DFT results

Pt2GeSi (space group Pmc21) by PET-OMat-S (machine-learned potential) -> enthalpy of formation -0.55 eV/atom
trigonal Na2BaMgN2O8 (space group P-3) by DFT (PBE) -> enthalpy of formation -1.24 eV/atom
Ta3CrTe7Se, free-standing 2D crystal by MACE-MPA-0 (machine-learned potential) -> enthalpy of formation -0.39 eV/atom
HfTiO4 (space group I41/amd) by DFT (PBE) -> enthalpy of formation -3.03 eV/atom [experiment: HfTiO4 (orthorhombic alpha-PbO2 type, disordered, Pbcn): formation enthalpy = -3.513 eV/atom (powder, 298 K, oxide-melt solution calorimetry with tabulated oxide enthalpies)]
tetragonal Fe2AsI (space group P4mm) by PBE+rVV10L (remark: doubtful: it includes the strain energy of another functional's geometry) -> enthalpy of formation 0.03 eV/atom
monoclinic In2Ga2SSe3 (space group Cm) by PET-OMAD-S+D3(BJ) (machine-learned potential) -> enthalpy of formation -0.50 eV/atom
orthorhombic HfTi3Si2Ge2 (space group Fmmm) by DFT-LDA (remark: doubtful: it includes the strain energy of another functional's geometry) -> enthalpy of formation -0.52 eV/atom
trigonal Pd2AuSn2 (space group P3m1) by DFT (PBEsol) -> enthalpy of formation -0.42 eV/atom
trigonal InAlAs2 (space group P-3m1) by r2SCAN+D4 (remark: doubtful: it includes the strain energy of another functional's geometry) -> enthalpy of formation -0.19 eV/atom
tetragonal La3In4I (space group I4/mcm) by MACE-MPA-0 (machine-learned potential) -> enthalpy of formation -0.73 eV/atom
PdBr2 (space group R-3m) by DFT-LDA (remark: doubtful: it includes the strain energy of another functional's geometry) -> enthalpy of formation -0.44 eV/atom [experiment: PdBr2 (P21/c): formation enthalpy = -104.2 kJ/mol, or -0.36 eV/atom (298 K)]
trigonal TaNb2Si9C12 (space group P31m) by SevenNet-l3i5 (machine-learned potential) -> enthalpy of formation -0.11 eV/atom
alpha-NaN3 by DFT-LDA (remark: doubtful: it includes the strain energy of another functional's geometry) -> enthalpy of formation -0.35 eV/atom [experiment: NaN3 (R-3m): formation enthalpy = 0.057 eV/atom (298 K)]
Sn2Ge2S4TeSe3, free-standing 2D crystal by rev-vdW-DF2 (remark: doubtful: it includes the strain energy of another functional's geometry) -> enthalpy of formation -0.18 eV/atom
monoclinic Mn3CoPt2Ni2 (space group C2/m) by DFT (PBEsol) -> enthalpy of formation -0.07 eV/atom
rhombohedral MgZnSe2 (space group R3m) by DFT (PBEsol) (remark: doubtful: it includes the strain energy of another functional's geometry) -> enthalpy of formation -0.91 eV/atom
WSSe (space group R3m), sheet, 1 layer by PBE+D3(BJ) -> enthalpy of formation -0.63 eV/atom
triclinic SbAsP2 (space group P1) by PET-OMat-S (machine-learned potential) (remark: doubtful: it includes the strain energy of another functional's geometry) -> enthalpy of formation 0.12 eV/atom
orthorhombic WGeSi (space group Cmcm) by r2SCAN+rVV10 (remark: doubtful: it includes the strain energy of another functional's geometry) -> enthalpy of formation -0.08 eV/atom
tetragonal AgTlI2 (space group I4/mcm) by DFT (PBEsol) -> enthalpy of formation -0.55 eV/atom
orthorhombic Ge2NBr (space group Pmn21), free-standing 2D crystal, 1 monolayer by rVV10 -> enthalpy of formation -0.15 eV/atom
monoclinic Pt2SSe3 (space group P2/m) by DFT-LDA -> enthalpy of formation -0.37 eV/atom
antifluorite Li2Se (space group Fm-3m) by PBE+D3 -> enthalpy of formation -1.33 eV/atom [experiment: formation enthalpy = -401.8 kJ/mol]
monoclinic SnSi5Ge3C3 (space group Pm) by PET-MAD-S 1.6 (machine-learned potential) -> enthalpy of formation 0.30 eV/atom